DFT results

MnAgIn<sub>2</sub>Te<sub>4</sub> (I-42m), iron atom occupying a manganese lattice site, substitution level 1/4 by DFT (PBEsol) -> density of states within about 0.4 eV of the Fermi level 0.341 states/eV per atom, spin polarisation near the Fermi level -68.07 %, net spin moment of the cell 15.41 μB, largest spin moment on one atom 4.006 μB
ordered CdS<sub>0.4</sub>Se<sub>0.6</sub> (11-20) surface (R3m), slab thickness = 6.3 Å by rev-vdW-DF2 (remark: doubtful: it includes the strain energy of another functional's geometry) -> surface energy 0.47 J/m²
rhombohedral arsenic(III) telluride, yttrium atom occupying a tellurium lattice site (3-fold site), substitution level 1/21 by HSE06+D3(BJ) (remark: doubtful: it includes the strain energy of another functional's geometry) -> substitution energy -1.99 eV
Pd<sub>4</sub>Cu<sub>3</sub>Sn<sub>2</sub> (C2/m) by r2SCAN meta-GGA -> energy of formation -0.32 eV per atom
WMo<sub>8</sub>Pt<sub>3</sub> (P2/m), neutral molybdenum vacancy defect (site 1 of 5), supercell size: 24 atoms, reference: pure elements by r2SCAN+SOC (remark: doubtful: it includes the strain energy of another functional's geometry) -> defect formation energy 2.51 eV
Hf3Ti2S5Se5 (Cm) by BEEF-vdW (remark: doubtful: it includes the strain energy of another functional's geometry) -> energy of formation -1.35 eV per atom
Sr<sub>2</sub>SnO<sub>4</sub> (strontium orthostannate) (Cmce), barium atom occupying a strontium lattice site, substitution level 1/8 by DFT (PBEsol) -> calculated widest gap near the Fermi level 2.908 eV, calculated gap between filled and empty levels 2.908 eV [measured: undoped Sr2SnO4 (Cmce): optical gap = 4.6 eV (roughly, at an unstated temperature, by optical absorption)]
Bi2CuO4 (P4/ncc), Sb substituting for Bi, 1 in 8 by PBEsol+DMFT (remark: not the ground state) -> largest lasting moment of a d shell in the paramagnet 0.816 μB, largest instantaneous moment of a d shell 0.930 μB
YPt<sub>2</sub>Cu (P4/mmm), neutral hydrogen at an interstitial site, supercell size: 32 atoms, reference: pure elements by PET-MAD-S 1.6 (machine-learned potential) -> defect formation energy 0.40 eV
ordered GaP<sub>0.4</sub>Sb<sub>0.6</sub> (11-20) surface (R3m), slab thickness = 6.2 Å by r2SCAN meta-GGA -> electron affinity 4.68 eV
La3Cu (Pnma) by r2SCAN meta-GGA -> density of states within about 0.4 eV of the Fermi level 1.174 states/eV per atom
ordered PtIn<sub>0.5</sub>Ga<sub>1.5</sub> (Pn-3m) by N12 -> energy of formation -0.49 eV per atom
BaIrPdIn<sub>2</sub> (P4/nmm), neutral native iridium interstitial, calculated in a cell of 30 atoms by rev-vdW-DF2 -> density of states within about 0.4 eV of the Fermi level 0.544 states/eV per atom
ordered AlAs<sub>0.4</sub>Sb<sub>0.6</sub> (010) surface (Cm), slab thickness = 8.4 Å by HSE06 hybrid DFT -> ionization potential 5.46 eV
Ga<sub>4</sub>As<sub>3</sub>N (Pm-3m) by HSE06 hybrid DFT -> density of states within about 0.4 eV of the Fermi level 0.377 states/eV per atom
ordered Zr<sub>0.5</sub>Ti<sub>0.5</sub>B<sub>2</sub> (P6/mmm) by DFT (PBEsol) -> energy of formation -1.09 eV per atom
cubic barium disilicide, arsenic atom occupying a silicon lattice site, substitution level 1/16 by r2SCAN+D3(BJ) -> substitution energy -0.37 eV
WCrB (Immm) by BLYP -> density of states within about 0.2 eV of the Fermi level 0.503 states/eV per atom
Cd<sub>3</sub>Hg<sub>9</sub>S<sub>10</sub>Se<sub>2</sub> (Pm) by r2SCAN meta-GGA -> energy of mixing from Cd6S5Se and Hg6S5Se in the R3m structure 1.588 meV/atom
Mg<sub>2</sub>RuPt<sub>9</sub> (P4/mmm), neutral platinum vacancy defect (site 3 of 4), supercell size: 24 atoms, reference: pure elements by DFT (PBEsol) -> defect formation energy 1.83 eV
Pb<sub>5</sub>SnS<sub>6</sub> (010) surface (C2/m), slab thickness = 12.5 Å by vdW-DF3-opt1 -> calculated band gap 0.90 eV
Mg<sub>2</sub>LaPt<sub>2</sub> (P4/mmm), neutral antisite platinum on the lanthanum sublattice, calculated in a cell of 30 atoms by HSE12s -> density of states within about 0.4 eV of the Fermi level 0.381 states/eV per atom
Ga7Te10 (R32), Na substituting for Ga (site 1 of 3), 1 in 14 by r2SCAN meta-GGA -> lattice constant a 14.73 Å, lattice constant c 18.07 Å, mean distance from the doped site to its 4 nearest neighbours 3.158 Å, change in volume per atom 2.205 %
ScV<sub>2</sub>Ga<sub>4</sub> (101) surface (I4/mmm), slab thickness = 16.0 Å by HLE17 -> calculated band gap 0.00 eV
NaCuTiS3 (Pnma), Ni substituting for Cu, 1 in 8 by r2SCAN meta-GGA -> lattice constant a 12.91 Å, lattice constant b 3.563 Å, lattice constant c 9.573 Å, mean distance from the doped site to its 8 nearest neighbours 2.481 Å, change in volume per atom -0.198 %
AuCoS<sub>2</sub> (10-10) surface (R-3m), slab thickness = 5.7 Å by PBEsol+DMFT -> largest lasting moment of a d shell in the paramagnet 0.349 μB, largest instantaneous moment of a d shell 1.428 μB, mass enhancement of the quasiparticles 1.374
Ti<sub>8</sub>FeCoRh<sub>2</sub> (I4/mmm) by DFT-LDA -> calculated band gap 0.00 eV
GdNi3PdIn (R3m) by SevenNet-0 (machine-learned potential) -> shear modulus (Hill average) 32.58 GPa, Young's modulus (Hill average) 89.56 GPa, highest zone-centre vibration of the computed cell 261.4 cm⁻¹, Poisson's ratio (Hill average) 0.374, longitudinal speed of sound in a polycrystal 4.067 km/s, transverse speed of sound in a polycrystal 1.823 km/s
V6WO12 (R-3) by r2SCAN meta-GGA -> net moment 0.63 μB per atom
ordered Cd<sub>0.5</sub>Zn<sub>0.5</sub>O (P3m1), neutral cadmium vacancy defect (site 1 of 3), supercell size: 36 atoms, reference: pure elements by SevenNet-0 (machine-learned potential) -> defect formation energy 4.15 eV
Nb<sub>4</sub>Ru<sub>5</sub>Ir (001) surface (P-1), slab thickness = 12.2 Å by HSE06 hybrid DFT -> work function 3.92 eV
W<sub>2</sub>MoSiC<sub>4</sub> (11-20) surface (P3m1), slab thickness = 4.7 Å by HSE06 hybrid DFT -> calculated smallest direct gap 0.505 eV